r2SCAN+D3(BJ) gives W2TaS4Se2 (P3m1, #156) (biaxial ε_∥ = +2.25%, (0001) plane) a calculated bandgap energy of 0.00 eV.

When unstrained CsPbBr3 (Pnma) is measured, the hole mass is 0.24 m_e (single crystal, angle-resolved photoelectron spectroscopy). DFT-r2SCAN predicts that cubic CsPbBr3 (Pm-3m) (-3% uniaxial strain along [001]) has a harmonic mean of the directional hole effective masses of 0.161 m_0, a ΔE vs. the undeformed cell of 6.541 meV atom⁻¹ and a uniaxial stress (tension positive) of -1.710 GPa.

DFT (LDA) predicts that In2CuAg2Ni (P3m1, #156) has a near-Fermi-level density of states (DOS, window half-width ≈ 0.2 eV) of 0.325 states/eV per atom.

PET-OMat-S (machine-learned potential) gives Al3Ir2Nb (P4/mmm, #123) (using the NbNi2Al3 cell parameters) a single-crystal elastic constant C44 of 162.9 GPa, a Poisson's ratio (Voigt–Reuss–Hill average) of 0.290, a longitudinal sound velocity v_l (polycrystalline) of 6.294 km/s, a polycrystalline transverse sound velocity of 3.421 km/s and a Θ_D (elastic) of 476.2 K.

HSE06+BSE predicts that delafossite copper aluminum oxide (R-3m, #166) has a photon energy of the first optically allowed exciton resonance of 3.591 eV and a n(589 nm) with excitonic effects of 2.460.

DFT-r2SCAN predicts that Mn4HgS4Te (Cm) has a net magnetic moment μ of 2.00 μB per atom.

MS-PBEl predicts that Cr3Si-type PtV3 (biaxial ε_∥ = +2%, (001) plane) has a near-Fermi-level density of states (DOS, window half-width ≈ 0.2 eV) of 1.373 states/eV per atom.

DFT-PBEsol gives ReO3-type titanium trifluoride a near-Fermi-level density of states (DOS, window half-width ≈ 0.2 eV) of 0.541 states/eV per atom, a mean Fermi speed of 2.647 10⁵ m/s, a spin polarization near the Fermi level of 99.04 %, an arithmetic mean of the Voigt and Reuss shear moduli of 47.19 GPa, a modulus of elasticity (Hill average) of 124.2 GPa and a single-crystal elastic constant C11 of 284.2 GPa.